First-principles data

formula	symmetry	theory	result	observed
LaMnAgGe2	I-4m2	r2SCAN meta-GGA	largest atomic moment 3.92 μB; magnetisation 0.47 T; size of the spin polarisation at Fermi level 41 %; lead of parallel spins over the best other order 57 meV per magnetic atom	-
orthorhombic SnSe	Cmc2_1	vdW-DF-cx	net magnetic moment 0.00 μB per atom	-
rhombohedral Tl2HgF6	R-3m	HSE06 hybrid DFT	calculated least direct gap 2.22 eV	-
tetragonal Ba3TiO5	I4/mcm	r²SCAN, harmonic	lowest optical phonon at Γ (negative if imaginary) by r2SCAN -63 cm⁻¹; highest phonon at Γ without the LO shift by r2SCAN 771 cm⁻¹; lowest phonon among the waves that double the cell (negative if imaginary) by r2SCAN -95 cm⁻¹; most imaginary phonon (negative, or 0 if there is none) by r2SCAN -95 cm⁻¹; top of the phonon spectrum by r2SCAN 799 cm⁻¹	-
orthorhombic ZrIBr	Pnma	r²SCAN+rVV10	density 5.62 g/cm³; cohesive energy 4.22 eV/atom	-
Ti6Mn7H3	R32	r2SCAN meta-GGA	volume 12.5 Å³ per atom	-
TiVMn	Imma	r2SCAN meta-GGA	density 5.92 g/cm³; cohesive energy 4.33 eV/atom; states at Fermi level 0.413 per eV per atom	-
Ba5Sn3	I4/mcm	r2SCAN meta-GGA	formation energy -0.77 eV per atom	-
orthorhombic DyOsB2	Pnma	DFT (PBE)	volume 12.5 Å³ per atom	-
monoclinic NaUWO6	P2_1	r²SCAN+U	net magnetic moment 0.00 μB per atom	-
half-Heusler ZrNiBi	-	r2SCAN meta-GGA	net magnetic moment 0.00 μB per atom	-
orthorhombic Ba(ClO4)2	Fddd	r²SCAN+rVV10	volume 13.6 Å³ per atom	volume = 13.84 Å³/atom (298 K, diffraction)
Nb2V3Si3	Ibam	r2SCAN meta-GGA	density 6.20 g/cm³; cohesive energy 5.74 eV/atom; states at Fermi level 0.50 per eV per atom	-
perovskite YRuO3	-	r²SCAN+rVV10	volume 11.3 Å³ per atom	-
LiNbO3-type MnSnO3	-	r²SCAN+U	calculated band gap 1.19 eV	-
tetragonal Ra2SrWO6	I4/m	DFT (PBEsol)	volume 16.0 Å³ per atom	-
SmZn3	R-3m	DFT (PBE)	volume 18.9 Å³ per atom	-
cubic LaLuSe2	Fd-3m	r2SCAN meta-GGA	volume 25.1 Å³ per atom	-
wurtzite-stannite Cu2HgGeS4	Pmn21	HSE06 hybrid DFT	calculated band gap 1.19 eV	band gap = 1.6 eV (high-temperature orthorhombic)
CsMnF4	R-3	DFT (PBE)	net magnetic moment 0.67 μB per atom	-
orthorhombic NaAlVO4	Cmc2_1	r2SCAN meta-GGA	volume 9.4 Å³ per atom	-
cubic Pd6AuBi	Fm-3m	HSE06 hybrid DFT	calculated band gap 0.00 eV	-
monoclinic Pb3WO6	P2_1	DFT (PBE)	formation energy -1.55 eV per atom	-
BaEu2HfO6	C2/m	r2SCAN meta-GGA	volume 19.1 Å³ per atom	-